With WC, we obtain for Hg2CuTi-type Ti2CoGe a formation energy of -0.3 eV per atom.

Calculations on Mo2AuC (P63/mmc) with r²SCAN+SOC yield a calculated band gap of 0.0 eV.

With r²SCAN, we obtain for MgSe2 (R-3m, No. 166) (ε_biax = +2.4% in the (0001) plane) (remark: without LO-TO splitting) a highest zone-center phonon frequency of 282 cm⁻¹.

With SevenNet-0 (machine-learned potential), we obtain for CdPbO3 (R-3, No. 148) a shear modulus (Hill average) of 33.82 GPa, a Young's modulus (Hill average) of 91.83 GPa, an elastic constant C11 of 185.9 GPa, an elastic constant C12 of 106.1 GPa, an elastic constant C13 of 72.15 GPa and an elastic constant C33 of 127.2 GPa.

Calculations on ordered Mo0.5W0.5SiC2 (P3m1, No. 156) with PBEsol yield an elastic constant C33 of 489.6 GPa, an elastic constant C44 of 45.52 GPa, a Poisson's ratio (Hill average) of 0.352, a longitudinal speed of sound in a polycrystal of 6.952 km/s, a transverse speed of sound in a polycrystal of 3.322 km/s and an elastic Debye temperature of 494.6 K.

Calculations on hexagonal WSi2 (P6222) with r²SCAN+D3(BJ) yield a volume of 13 Å³ per atom. As measured, WSi2 (I4/mmm) has a volume of 13.48 Å³/atom (diffraction).

Calculations on WO3 (Pm-3m) (+3.6% biaxial strain in the (111) plane, other dimensions held) with r²SCAN yield a lowest optical phonon at the zone centre (negative if imaginary) of -417.5 cm⁻¹.

With r²SCAN+D3(BJ), we obtain for TiSnS3Se (Pm, No. 6) (at 4 gigapascals) a calculated band gap of 0.0 eV.

With PBEsol, we obtain for NaCdAs (P-6m2, No. 187) a volume of 26 Å³ per atom. Measurements on NaCdAs (Pnma) find a volume of 22.71 Å³/atom (diffraction).

Calculations on NbCoSi (F-43m, No. 216) (lattice parameters set to VCoSi values) with LDA yield a net magnetic moment of 0.0 μB per atom.

Calculations on KCoO2 (P4/nmm, No. 129) (ε_biax = -1% in the (001) plane) with HSE06 (remark: not the ground state) yield a lowest optical phonon at the zone centre (negative if imaginary) of 105.2 cm⁻¹.

With PBEsol, we obtain for ordered In0.5Al0.5S (C2, No. 5) a lattice constant a of 10.79 Å, a lattice constant b of 5.806 Å, a lattice constant c of 7.009 Å, a density of 3.362 g/cm³, a mean distance to the nearest neighbour of 2.425 Å and a β of the conventional cell of 112.1 °.

With r²SCAN, we obtain for Co3Si (P63/mmc, No. 194) (uniaxial [0001] strain of +1.2%) a density of states within about 0.2 eV of the Fermi level of 0.911 states/eV per atom, an energy relative to the unstrained cell of 2.110 meV/atom and a uniaxial stress, positive in tension of 5.398 GPa.

With r²SCAN0+SOC, we obtain for BaPtWO6 (P312, No. 149) a volume of 15 Å³ per atom.

Calculations on Sn5SSe2Te2 (R3m) with AM05 yield a calculated band gap of 0.3 eV.

With PBEsol, we obtain for Rh3NiGa2 (P-3m1) (+1.5% shear strain between [0001] and [11-20]) (remark: doubtful: two programs disagree under PBEsol) a net magnetic moment of 0.1 μB per atom.

With HSE06, we obtain for LaPt2Al (R-3m) a density of states within about 0.2 eV of the Fermi level of 0.469 states/eV per atom and a mean Fermi velocity of 6.123 10⁵ m/s.

Calculations on ordered Mg0.25Cd0.25Zn0.5Se (R3m, No. 160) with PBEsol yield a bulk modulus of 56 GPa.

Calculations on Ba2LuPdO6 (Fm-3m, No. 225) with HSE06 yield a density of states within about 0.2 eV of the Fermi level of 0.869 states/eV per atom.

Calculations on RhCu2Mg3 (P4/mmm) with MS-B86bl yield a formation energy of -0.2 eV per atom.

With mBEEF, we obtain for CsIF6 (R-3m, No. 166) a formation energy of -2.1 eV per atom.

Calculations on PbGe3 (R-3m, No. 166) (lattice parameters set to SnGe3 values) with HSE06 yield a density of states within about 0.2 eV of the Fermi level of 0.054 states/eV per atom.

Calculations on TiCuAl5 (P4/mmm, No. 123) with PBEsol yield a volume of 16 Å³ per atom.

With PET-MAD-S 1.6 (machine-learned potential), we obtain for NaAgF2 (P63/mmc, No. 194) a volume of 13 Å³ per atom.

Calculations on A15 Ta with r²SCAN-L yield a volume of 19 Å³ per atom. As measured, Ta (P-421m) has a volume of 18.41 Å³/atom (diffraction).

Calculations on Zn3TeS2 (I212121, No. 24) with HSE06 (remark: without LO-TO splitting) yield a highest zone-center phonon frequency of 323 cm⁻¹.

With rev-vdW-DF2, we obtain for Ru2Si3 (I4/mmm, No. 139) (lattice parameters set to Ru2Al3 values) a density of states within about 0.2 eV of the Fermi level of 0.912 states/eV per atom.

With r²SCAN, we obtain for BaMgAu (P4/nmm, No. 129) a formation energy of -0.6 eV per atom.

Calculations on MgNbRuNi (F-43m, No. 216) with PBEsol yield a volume of 14 Å³ per atom.

With HSE06+D3, we obtain for YHBr2 (P63/mmc, No. 194) (ε_biax = -1.2% in the (0001) plane) a calculated smallest direct gap of 4.838 eV, an energy relative to the unstrained cell of 2.617 meV/atom and a mean in-plane stress, positive in tension of -1.489 GPa.

Calculations on CaZnGeSe4 (I-4, No. 82) with WC (remark: doubtful) yield a mean electron effective mass of 0.31 electron masses.

With PBEsol, we obtain for Cs2MgSnCl6 (Fm-3m, No. 225) a hole mass (harmonic mean over directions) of 1.264 m_e, a shear modulus (Hill average) of 14.40 GPa, a Young's modulus (Hill average) of 37.37 GPa, an elastic constant C11 of 61.24 GPa and an elastic constant C12 of 15.50 GPa.